First-principles data

We ran r²SCAN+rVV10 on anatase-type TiO$_2$ with Sn occupying 1 of the Ti sites in 8 formula units ((101) film at +2% biaxial strain, space group Cm, the ideal anatase cell's axes) (remark: not checked against measurements; includes local shifts around the defects) and found that its mean Ti polar displacement along the a axis is 0.005 angstrom, its average Ti polar off-centering along b is 0.000 angstrom, its mean Ti polar displacement ⟨u$_c$⟩ is 0.003 angstrom and its ionic polarisation using formal charges is 0.9 μC/cm².

We ran rev-vdW-DF2 on the reaction (Cp)* → cyclo[CCHCHCHCH]* + H* on Al-terminated θ-CuAl2(001) (remark: a much lower path may exist) and found that its breaking C-H bond distance at the TS is 1.56 angstrom, its magnitude of the imaginary vibrational wavenumber at the saddle point, slab kept rigid is 974 cm-1, its net charge on the adsorbate at the saddle point (Bader partitioning) is -2.11 e and its ZPE correction to the forward barrier is -0.20 eV.

We ran DFT-PBEsol on wurtzite AlN doped with 4.17% B on the cation sites (unstressed single-domain crystal, disorder represented by a single Al$_{46}$B$_2$N$_{48}$ quasirandom cell) (remark: not checked against measurements) and found that its stress-form piezoelectric constant (e33) is 1.56 C m⁻², its stress-form piezoelectric constant (e31) is -0.62 C m⁻², its stress-form piezoelectric constant (e15) is -0.31 C m⁻² and its effective e$_{31}$ of a clamped film is -1.09 C m⁻².

When SiH$_2$Cl$_2$/α-Al$_2$O$_3$(0001) (clean surface) (coverage 0.73 × 10¹⁴ cm⁻², molecular state) is calculated with RPBE-D3//r²SCAN+rVV10 (remark: not checked against measurements; at best metastable, as a reacted form is lower in r2SCAN+rVV10), the E$_{ads}$ (negative for stable adsorption) is -0.79 eV.

We ran r²SCAN on PBEsol geometries on interstitial fluorine atom at the 1/2⟨110⟩ edge dislocation in Ir in Fm$\bar{3}$m (dislocation with b = 1/2⟨110⟩ lying along ⟨112⟩ in the (111) slip plane, defect–image distance 9.4 Å along the line) (remark: this method missed its lab check in other metals) and found that its defect–dislocation binding energy, positive for attraction is 3.84 eV.

When zinc-blende-type Al$_{0.67}$Sc$_{0.33}$N alloyed with Ga at a cation fraction of 33.3% (relaxed lattice parameters and positions (zero stress), one Sc$_{16}$Al$_{16}$Ga$_{16}$N$_{48}$ SQS, no configurational averaging) is calculated with r²SCAN+rVV10, the volume/cation is 23.90 Å3.

We ran r²SCAN + SOC on Nb$_5$Se$_4$ in I4/m (r2SCAN-optimized geometry) and found that its G/A (ballistic) across (001) is 0.437 ×10¹⁵ S/m², its G/A (ballistic) across (100) is 0.305 ×10¹⁵ S/m², its G/A (ballistic) across (110) is 0.297 ×10¹⁵ S/m², its G/A (ballistic) across (101) is 0.429 ×10¹⁵ S/m² and its G/A (ballistic) across (111) is 0.417 ×10¹⁵ S/m².

When WIr (Pmma) is measured, a = 4.452, b = 2.76, c = 4.811 Å (diffraction, on the paper's own axes). When B19 WIr in Pmma is calculated with DFT-r2SCAN, the unit-cell edge length a is 4.457 angstrom, the b is 2.7667 angstrom and the lattice parameter c is 4.8272 angstrom.

We ran a collision-limit estimate on ωB97M(2)//PBE0-D3(BJ) on the gas-phase reaction Ca(MeCp)2 → Ca(MeCp) + MeCp (remark: not checked against measurements) and found that its upper bound on log10(k∞/s⁻¹) at 200 °C is -21.3, its upper bound on log10(k∞/s⁻¹) at 300 °C is -14.1 and its upper bound on log10(k∞/s⁻¹) at 400 °C is -9.0.

When BMe3 adsorbed on bare Ge(100), with buckled dimers (p(2×2)) (coverage 0.78 per nm², intact) is calculated with rev-vdW-DF2//r²SCAN+rVV10 (remark: the same calculation in r2SCAN+rVV10 missed its lab check), the E$_{ads}$ (negative for stable adsorption) is -0.43 eV.

When the band of the Mo-N stretch of N bonded to Mo and Si (mixed with the twist of NH2 bonded to two Si; one mode per cell) at the reacting site after the step N-H* + MoCl5 → N-MoCl4* + HCl on β-Si3N4(0001) with 6.0 NH2 and 6.0 NH per nm² (1.5 nm² cell) is calculated with DFT-PBEsol (remark: not checked against measurements; the product may have lower forms), the infrared intensity per cell for polarization perpendicular to the surface is 130 km/mol.

We ran HSE06 + Boltzmann transport with a constant mean free path on La4Al5Br2 in Cmmm (r2SCAN structure, axes c < a < b) (remark: the same calculation in r2SCAN missed its lab check; so anisotropic that a polycrystal's value can lie far from the mean) and found that its ordinary R$_H$ (B ∥ a, B → 0, 295 K) is -14.4 ×10⁻¹⁰ m³/C, its ordinary low-field Hall coefficient R$_H$ for B ∥ b at 295 K (negative for electrons) is -7.40 ×10⁻¹⁰ m³/C, its ordinary weak-field Hall coefficient at 295 K with the field along the c axis (negative for electron-like carriers) is -17.9 ×10⁻¹⁰ m³/C and its ordinary Hall coefficient R$_0$ in the weak-field limit at 295 K, averaged over directions (negative for electron-like carriers) is -13.3 ×10⁻¹⁰ m³/C.

When a 4-layer stack of H-MoTe2 in AbA BcB CaC AbA stacking (bottom-up stacking notation, uppercase anions, clamped-ion calculation with symmetric dual-gate doping and 300 K carriers) is calculated with DFT (LDA) (remark: not checked against measurements), the share of the conduction electrons in layer 3 from the bottom at n$_{2D}$ = 1×10¹³ cm⁻² is 0.21, the share of the conduction electrons in layer 4 from the bottom at n$_{2D}$ = 1×10¹³ cm⁻² is 0.06, the share of the conduction electrons in layer 1 from the bottom at n$_{2D}$ = 3×10¹³ cm⁻² is 0.33, the share of the conduction electrons in layer 2 from the bottom at n$_{2D}$ = 3×10¹³ cm⁻² is 0.34, the share of the conduction electrons in layer 3 from the bottom at n$_{2D}$ = 3×10¹³ cm⁻² is 0.23 and the share of the conduction electrons in layer 4 from the bottom at n$_{2D}$ = 3×10¹³ cm⁻² is 0.10.

When the aqueous cleavage of the Si-O bond of Si(OH)2-O in the ring Si(OH)2O(Si(OH)2O)2 (a cluster model of strained SiO2) by HF (3 further explicit waters, etchant at 1 mol/L, associative path) is calculated with r²SCAN-D4/SMD//B3LYP-D4 (remark: this method missed its lab check; the change with temperature is unreliable), the log10 k (Eyring, per bond, k in s⁻¹, 80 °C, 1 M etchant) is 5.4.

We ran PBEsol + dilute-defect thermodynamics with r²SCAN vibrations on an Al-site vacancy ($\mathrm{V_{Al}}$) in Al$_5$W in P6$_3$22 (.2. site of multiplicity 6) (remark: the same calculation in r2SCAN missed its lab check on diffusion in compounds) and found that its log10 of the equilibrium defect concentration per lattice site at 400 °C in the stoichiometric crystal is -9.9, its log10 c$_{eq}$ (per lattice site) at 400 °C, Al-rich by 0.2 at.% is -11.2 and its log10 c$_{eq}$ (per lattice site) at 400 °C, W-rich by 0.2 at.% is -8.6.

When the gas-phase dissociation MoO2Cl(NEt2)⁺ → MoO2(NEt2)⁺ + Cl is calculated with ωB97M-V//ωB97X-D3(BJ) (remark: not checked against measurements; the ion is at best metastable), the fragmentation energy at 0 K is 3.40 eV.

When the reaction Ni(tmeda)Cl* → NiCl* + tmeda* on Al/Ni-terminated NiAl(110) (tmeda: tetramethylethylenediamine) is calculated with RPBE//rev-vdW-DF2, the forward activation barrier from the adsorbed reactant is 0.53 eV.

We ran B3LYP-D4/C-PCM on the fourth intermediate in the aqueous cleavage of the Si-N bond of Si(NH2)3-NHSiH3 (a cluster model of silicon nitride) by water (helped by NH4⁺) (3 further explicit waters, etchant at 1 mol/L, associative path; at this point: adduct) and found that its interatomic distance r(Si-N) for the bond to the departing group is 1.863 angstrom, its interatomic distance between Si and O in the new bond is 1.591 angstrom and its angle subtended at the central atom by the added group and the leaving group is 114 °.

We ran r²SCAN+rVV10 on the band of the Si-O stretch of O bonded to Hf and Si (mixed with the symmetric Hf-O stretch of O bonded to Hf and Si; the higher in wavenumber of 2 such; one mode per cell) at the reacting site after the step O-H* + O-HfCl3* → (O)2HfCl2* + HCl (earlier: HfCl4 binds at O-H and loses Cl as HCl) on amorphous SiO2 with 4.1 OH per nm² (1.5 nm² cell) (remark: one small patch, and a learned potential made the glass; the product may have lower forms) and found that its ⟨d⟩ of the stretching bonds is 1.617 angstrom, its Cartesian interatomic force constant along the bond is 24.4 eV/Å² and its participation of the named motion in the band is 49 %.

When wurtzite Al$_{0.67}$Sc$_{0.33}$N doped with 8.33% Y on the cation sites ((0001) film, +1% biaxial strain, one Al$_{28}$Sc$_{16}$Y$_4$N$_{48}$ SQS) is calculated with DFT-PBEsol (remark: not checked against measurements), the cell parameter a is 3.367 angstrom and the lattice constant c is 4.910 angstrom.

When the intrinsic stacking fault on (111) in GaAs in F-43m (under 2% tensile biaxial strain in the plane) is calculated with DFT-r2SCAN (remark: not checked against measurements), the fault energy per unit area is 67.3 mJ/m².

When the N self-interstitial ($\mathrm{N_{i}}$) in hexagonal GaN (charge +2, spin 1/2, about C1 symmetry, nucleus: Ga with 4 N at 1.92 to 1.95 Å, 5.38 Å from the atom with the most spin) is calculated with DD-PBE0 on HSE06 geometries, the ⁶⁹Ga quadrupolar coupling constant C$_Q$ is -10.3 MHz and the spin density integrated over the atom's Voronoi cell is 0.003 electrons.

When the gas-phase dissociative ionization e⁻ + GaMe2(AsH3) → GaMe2 + AsH3⁺ + 2 e⁻ is calculated with r²SCAN-D4//ωB97X-D3(BJ) (remark: not checked against measurements), the 0 K thermochemical threshold energy is 10.00 eV.

We ran r²SCAN+rVV10 on the etch step *TiI + *I → TiI2(g) (the Ti is an adatom, and takes I from the terrace) on Ti(0001) with 0.8×10¹⁴ I/cm² on its terrace (1.19 nm² supercell) (remark: r2SCAN+rVV10's magnetism here may be an artefact; the saddle may be that of another motion) and found that its interatomic Ti-I distance in the activated complex (bond made by the reaction) is 3.90 angstrom, its Ti-I distance at the transition state, a bond that the reaction breaks, shorter of two is 2.83 angstrom, its r‡(Ti-I), longer of two cleaved bonds is 3.59 angstrom and its lower bound for the TS imaginary mode (magnitude) is 26 cm-1.

We ran RPBE//r²SCAN+rVV10 on initially bare Al(111), after adsorbing 14.5 N per nm² (0.83 nm² cell) (remark: a rebuilt layer, which a real surface needn't reach; r2SCAN+rVV10 missed its lab check on level shifts) and found that its electronic work function is 3.60 eV and its work-function difference, modified minus unmodified surface is -0.42 eV.

When a near-interface N dangling bond with two Si back bonds for Si$_3$N$_4$ on polar-oriented GaN (interface 2 between GaN (N face, (000$\bar{1}$)) and amorphous Si$_3$N$_4$, 3.4 Å into the Si$_3$N$_4$) is calculated with DFT-HSE06 (remark: one site in one model; this method missed its lab check), the E$_t$ − E$_v$ (0/-1), GaN is 1.71 eV, the E$_{CBM}$(GaN) − ε(0/-1) is 1.50 eV, the E(0/-1) − E$_V$, with E$_V$ of amorphous Si$_3$N$_4$ is 1.33 eV and the E$_{CBM}$(a-Si$_3$N$_4$) − ε(0/-1) is 3.12 eV.

When a single Ag adatom on monolayer WSe2 (unreacted with the surface) is calculated with DFT-PBEsol (remark: the same calculation in r2SCAN+rVV10 missed its lab check), the adsorption energy relative to the isolated gas-phase atom (positive = exothermic) is 0.69 eV.

When an isolated pair of neutral Zn and Lu atoms (lowest electronic state found) is calculated with scalar-relativistic r²SCAN, the energy gap between the two lowest electronic configurations found at 2.6 Å is 0.45 eV and the energy gap between the two lowest electronic configurations found at 2.8 Å is 0.30 eV.

We ran HSE06 + Boltzmann transport with a constant mean free path on Zr$_5$SiSb$_3$ in P6$_3$/mcm (r2SCAN-optimized geometry) (remark: the same calculation in r2SCAN missed its lab check) and found that its ordinary R$_H$ (B ∥ a, B → 0, 295 K) is -22.6 ×10⁻¹⁰ m³/C, its ordinary weak-field Hall coefficient at 295 K with the field along the c axis (negative for electron-like carriers) is -5.70 ×10⁻¹⁰ m³/C and its ordinary Hall coefficient R$_0$ in the weak-field limit at 295 K, averaged over directions (negative for electron-like carriers) is -17.0 ×10⁻¹⁰ m³/C.

We ran optB88-vdW//rev-vdW-DF2 on the O-elimination step cyclo[C(CCHO)CCHCHCH]* → cyclo[C(CCH)CCHCHCH]* + O* on an Rh(211) slab (remark: not checked against measurements) and found that its ΔE$_{rxn}$ (species adsorbed separately) is -0.20 eV.

We ran DD-RSH-CAM on substitutional Pd on the Ti site ($\mathrm{Pd_{Ti}}$) in rutile TiO$_2$ and found that its nearest-neighbour Pd–O distance, charge state 0 is 1.98 angstrom, its Pd dopant offset from the lattice site at q = 0 is 0.00 angstrom, its nearest-neighbour Pd–O distance, charge state -1 is 2.02 angstrom, its Pd dopant offset from the lattice site at q = -1 is 0.00 angstrom, its nearest-neighbour Pd–O distance, charge state -2 is 2.12 angstrom and its Pd dopant offset from the lattice site at q = -2 is 0.00 angstrom.

When an O atom (neighbours Ga at 1.89 Å (which has 5 O), In at 2.07 Å (6 O), In at 2.28 Å (6 O), In at 2.52 Å (6 O)) in amorphous InGaZnO4 (defect-free, quenched sample 1) is calculated with DFT-r2SCAN (remark: not checked against measurements; a learned potential made the glass), the initial-state O 1s core-level binding energy shift relative to the O average in the defect-free film is -0.37 eV.